Computed values

Task: estimate the PBEsol result for tetragonal CNNbZr (space group P4/mmm) (P4/mmm ordered phase, 33% dissimilar pairs).
Answer: calculated band gap 0.00 eV

Task: estimate the BLYP+D3 result for ZnSnSb2 (space group I-42d) (+0.8% uniaxial strain along [001]).
Answer: calculated band gap 0.00 eV
Experiment gives unstrained ZnSnSb2 (I-42d) a band gap of 0.4 eV.

Task: estimate the r²SCAN result for Sc2AlGa3N6 (space group Cm) (at 6 GPa).
Answer: calculated band gap 2.30 eV

Task: estimate the HSE06@PBE result for rhombohedral AlGaO<sub>3</sub> (space group R3c).
Answer: calculated band gap 5.31 eV
When AlGaO3 (alloy, R-3c) is measured, the band gap is 6.45 eV (film, XPS energy-loss onset).

Task: estimate the HSE06 result for a 2D slab of Br<sub>6</sub>FeRu (remark: doubtful).
Answer: calculated band gap 0.00 eV

Q: What does GLLB-SC give for SnBi2Sb2Te7 (space group P3m1)?
A: The calculated band gap is 0.44 eV.

Q: What does revTPSS give for orthorhombic HfO<sub>5</sub>W (space group Pmn2<sub>1</sub>) (uniaxial strain ∥ [001]: -1.5%)?
A: The calculated band gap is 0.93 eV.

Task: estimate the PBEsol result for HfSnS3O (space group Cm) (+3.6% uniaxial strain along [010]).
Answer: calculated band gap 0.29 eV